Calculated properties

Within r2SCAN+rVV10, monoclinic Ag1 Br1 S3 Sb2 (space group P2$_{1}$/m, #11) is found to have a volume of 24.6 Å³/atom.
Sb2TeSe2 (space group P3m1) was studied in rev-vdW-DF2, where its volume equals 29.6 Å³/atom. In experiments on Sb2TeSe2 (R3m), the volume is 28.79 Å³/atom (diffraction).
Within r2SCAN, PdIrO4 (space group P2/m) is found to have a volume of 10.7 Å³/atom.
hexagonal Ge1 Ni1 Sr7 (space group P$\bar{6}$m2, #187) was studied in PBEsol, where its volume equals 42.6 Å³/atom.
orthorhombic Pd3 Te2 (space group Cmcm, #63) was studied in r2SCAN, where its volume equals 19.8 Å³/atom.
monoclinic B2 Nb1 Rh2 (space group Cc, #9) was studied in r2SCAN, where its volume equals 11.3 Å³/atom.
Within r2SCAN, cubic K2 Mg1 O12 V4 (space group P2$_{1}$3, #198) is found to have a volume of 14.2 Å³/atom.
Within r2SCAN, BaCuSi (space group P63/mmc) is found to have a volume of 25.1 Å³/atom.
Within r2SCAN+rVV10, trigonal Ga4 S3 Se1 (space group P3m1, #156) is found to have a volume of 22.3 Å³/atom.
Na3MoO4Cl (space group P4/nmm) was studied in r2SCAN, where its volume equals 16.4 Å³/atom. As measured, it has a volume of 16.66 Å³/atom (296 K, diffraction).
TeCl3F3 (space group R3) was studied in r2SCAN+D4, where its volume equals 23.9 Å³/atom.
tetragonal Li1 N4 Re1 Sr2 (space group I$\bar{4}$, #82) was studied in PBE, where its volume equals 15.5 Å³/atom.
orthorhombic Al4 Ba3 Ge4 (space group Immm, #71) was studied in r2SCAN, where its volume equals 25.7 Å³/atom.
Within r2SCAN+rVV10, CsNa2As (space group Pmmn) is found to have a volume of 33.1 Å³/atom.
tetragonal K2 Li1 O4 V1 (space group I$\bar{4}$, #82) was studied in r2SCAN, where its volume equals 15.0 Å³/atom. In experiments on K2 Li1 O4 V1 (C2/m), the volume is 15.24 Å³/atom (diffraction).
Within r2SCAN, tetragonal La1 Na1 Te2 (space group P$\bar{4}$2$_{1}$m, #113) is found to have a volume of 36.0 Å³/atom.
Within r2SCAN, orthorhombic Ga1 Li1 S1 Te1 (space group Pna2$_{1}$, #33) is found to have a volume of 24.9 Å³/atom.
MAX-phase Sc$_{2}$GaC was studied in PBE, where its volume equals 17.4 Å³/atom.
monoclinic Be1 O3 Sr2 (space group C2/m, #12) was studied in r2SCAN, where its volume equals 13.2 Å³/atom.
Within r2SCAN, rhombohedral Bi1 Na2 O6 Sb1 (space group R3, #146) is found to have a volume of 13.6 Å³/atom.
CsGeVO4 (space group P3m1) was studied in r2SCAN+rVV10, where its volume equals 19.9 Å³/atom.
monoclinic B3 Be1 K1 N4 (space group C2, #5) was studied in r2SCAN, where its volume equals 13.5 Å³/atom.
Within HSE06, monoclinic Cu1 Sc1 Se1 Te1 (space group P2$_{1}$/m, #11) is found to have a volume of 24.8 Å³/atom.
cubic Al1 Ca1 Li2 (space group Fm$\bar{3}$m, #225) was studied in PBE, where its volume equals 21.0 Å³/atom.
RbBa3As2H (space group Imm2) was studied in r2SCAN, where its volume equals 32.8 Å³/atom.
Within r2SCAN, tetragonal Cu1 Er1 Sb2 (space group P4/nmm, #129) is found to have a volume of 22.3 Å³/atom.
Within r2SCAN+D4, MoO3 (space group I4mm) is found to have a volume of 16.0 Å³/atom. In experiments on MoO3 (Pnma), the volume is 12.68 Å³/atom (293 K, diffraction).
rhombohedral C1 Ge1 N2 (space group R$\bar{3}$m, #166) was studied in r2SCAN+D4, where its volume equals 13.2 Å³/atom.
Within r2SCAN, shandite Ni$_{3}$Pb$_{2}$S$_{2}$ is found to have a volume of 17.8 Å³/atom. In experiments on Ni3Pb2S2 (R-3m), the volume is 17.51 Å³/atom (diffraction).
trigonal Br2 O6 Zn1 (space group P3, #143) was studied in r2SCAN+rVV10, where its volume equals 13.7 Å³/atom.
Within r2SCAN, tetragonal Al1 K2 Si1 (space group P4/nmm, #129) is found to have a volume of 39.7 Å³/atom.
SmSI (space group Pmmn) was studied in r2SCAN+rVV10, where its volume equals 35.8 Å³/atom. When SmSI (R-3m) is measured, the volume is 32.46 Å³/atom (diffraction).